Calculated properties

AuCu3-type YIn3 (Pm-3m, #221)
functional: SCAN
average volume per atom: 24.2 Å³ per atom
lab value: volume = 24.33 Å³/atom (diffraction)

Cd2SnGeO6 (R3, #146)
functional: DFT-LDA
hole effective mass (harmonic mean over directions): 1.955 mₑ

AsSbSeTe2 (R3m, #160)
functional: PET-MAD-S 1.6+D3(BJ) (machine-learned potential)
single-crystal elastic constant C44: 18.01 GPa
Poisson's ratio (Voigt–Reuss–Hill average): 0.262
polycrystalline longitudinal sound velocity: 3.019 km/s
polycrystalline transverse sound velocity: 1.715 km/s
elastic-constant Debye temperature T_D: 185.4 K

rutile HfO2 (P42/mnm)
functional: DFT-LDA
calculated E_g: 3.84 eV
lab value: HfO2 (P21/c): band gap = 5.9 eV

Al4TeSeS2 (P3m1), +1% biaxial strain in the (0001) plane
functional: SevenNet-l3i5+D3(BJ) (machine-learned potential)
wavenumber of the lowest-lying optical phonon at the Brillouin zone centre (negative if imaginary): 21.46 1/cm

YAlO3 (R3m, #160)
functional: GW (G0W0 from PBE)
calculated E_g: 4.73 eV

CoPdNi2Si8 (Cm, #8), (001) biaxial strain, ε = +1.6%
functional: MACE-MPA-0 (machine-learned potential)
strain energy per atom: 3.374 meV atom⁻¹
mean biaxial stress (tension positive): 2.396 GPa

Cu2HfVO4 (P4/mmm, #123), P = 4 GPa
functional: SevenNet-l3i5 (machine-learned potential)
average volume per atom: 10.4 Å³ per atom